First-principles data

LiMoSO [R3m], 15 GPa by PBEsol -> volume 10.5 Å³/atom
Ba2TiSnO6 [P4/mmm], (001) in-plane biaxial strain of +3% by MACE-MPA-0+D3(BJ) (machine-learned potential) -> volume 14.1 Å³/atom
BaSrHf2O6 [Pmm2], (100) in-plane biaxial strain of +2% by SevenNet-l3i5+D3(BJ) (machine-learned potential) -> volume 14.7 Å³/atom
ZrWS2 [Pmm2] by GFN1-xTB (tight binding) (remark: doubtful: it relaxed to a cell whose proportions differ from the given one's by over 8%) -> volume 18.3 Å³/atom
MoNi [P4/mmm] by MACE-MPA-0 (machine-learned potential) -> volume 13.4 Å³/atom
Mn2Fe2CoNi3 [P4mm] by PBEsol -> volume 10.5 Å³/atom
LaHF [F-43m], 12 GPa by r²SCAN -> volume 14.3 Å³/atom
open-framework Si (Si24) by PBEsol -> volume 21.6 Å³/atom; vs observed: Si (Fd-3m): volume 20.02 Å³/atom (298 K, diffraction)